Simulation summary

According to GW (G0W0 from HSE06), ordered Cd0.25Hg0.5Zn0.25S (Cm) (uniaxial strain ∥ [100]: -1.5%) has a computed electronic band gap of 1.51 eV.
According to HISS, Sc2MgSiN4 (I-42m) has a computed electronic band gap of 4.24 eV.
According to HSE06, ZnBeS2 (Pmc21) has a computed electronic band gap of 4.36 eV.
According to LDA+SOC, Sc2BAlN4 (P3m1) has a computed electronic band gap of 2.81 eV.
Measurements on CuGa0.5Al0.5O2 (alloy, R-3m) at ambient pressure find a band gap of 2.84 eV (optical absorption). According to HSEsol, ordered CuGa0.5Al0.5O2 (P-3m1) (under an applied pressure of 8 GPa) has a computed electronic band gap of 3.03 eV.
At the vdW-DF3-opt1 level, ZnBa3N2O (P4/mmm) shows a computed electronic band gap of 0.35 eV.
According to PBEsol+DMFT, NiCoBaAs2 (I-4m2) has a computed electronic band gap of 0.00 eV.
According to PBEsol, ScCsSe2 (R-3m) (cell parameters taken from CsScS2) has a computed electronic band gap of 0.84 eV.
According to HSE06, Ga4Na (I4/mmm) has a computed electronic band gap of 0.00 eV.
According to HSE06, Zn3Cd4S5Te2 (R3m) has a computed electronic band gap of 0.51 eV.
According to HSE06, Sn3P4 (P-43m) has a computed electronic band gap of 1.49 eV.
According to LDA, ordered Zn0.5Hg0.5Se0.25Te0.75 (P3m1) (-2.4% (10-10) biaxial strain) has a computed electronic band gap of 0.00 eV.
According to LDA, InCsCl2 (R-3m) (cell parameters taken from CsInBr2) has a computed electronic band gap of 2.59 eV.
Experiment gives AgInTe2 (I-42d) a band gap of 0.96 eV (chalcopyrite). According to HSE06, chalcopyrite silver indium telluride has a computed electronic band gap of 0.96 eV.
Experimentally, GeO2 (rutile, P42/mnm) has a band gap of 4.68 eV. At the PBEsol level, GeO2 (C2/c) shows a computed electronic band gap of 3.30 eV.
In the lab, Al2GaN3 (alloy, P63mc) shows a band gap of 4.87 eV (film, optical transmittance and reflectance). According to r2SCAN, Al2GaN3 (P-3m1) (ε = +2% along [11-20], all other strain components zero) has a computed electronic band gap of 3.26 eV.